Crystal	Space group	System	Theory	Remark	Result	experiment
HgMgSnSe2S2	C2	-	PBEsol	-	hole conductivity effective mass (directional harmonic mean) 0.388 m₀	-
TiMoGe	P-62m	-	AM05	doubtful: it includes the strain energy of another functional's geometry	ΔEf -0.44 eV per atom	-
Ag5PS4Cl2	Amm2	+1.6% biaxial strain in the (010) plane	PBE	without LO-TO splitting	ω_max(Γ) 479 cm⁻¹	-
PbCdTe₂	#156	-	PET-OMAD-S (machine-learned potential)	without LO-TO splitting	ω_max(Γ) 143 cm⁻¹	-
GaTlSSe	#160	-	r2SCAN	-	volume 23.0 Å^3/atom	-
Ge2SiN4	Cc	-3% uniaxial strain along [010]	r2SCAN	-	electron band mass 0.32 m₀	-
ordered Si₀.₅Ge₂.₅N₄	#6	under biaxial strain of +0.75% in the (010) plane	PBEsol	doubtful	hole conductivity effective mass (directional harmonic mean) 4.078 m₀	-
ordered Al₀.₂Sc₀.₈N	#87	+1.5% axial strain in the [001] direction	PBEsol	-	lattice parameter along the a axis 6.925 Å; lattice parameter c 4.495 Å; mass density 4.264 g/cm3; mean nearest-neighbour (NN) spacing 2.148 Å; shortest Sc–neighbor distance in the first coordination shell 2.177 Å; distance from Sc to its farthest first-shell neighbor 2.258 Å	-
NiCo₃Si₈	#47	+3% axial strain in the [100] direction	GFN1-xTB (tight binding)	-	volume 14.0 Å^3/atom	-
Ta3WS8	Imm2	+2.4% biaxial strain in the (010) plane	r²SCAN+rVV10	doubtful	density of electronic states g(E) within roughly 0.4 eV on either side of the Fermi level 0.489 states/eV per atom	-
Ca2HfSnO6	Amm2	-	r²SCANh	-	calculated band gap 4.47 eV	-
YNiSb	F-43m	-	PBEsol	-	volume 20.5 Å^3/atom	volume = 20.96 Å³/atom (diffraction)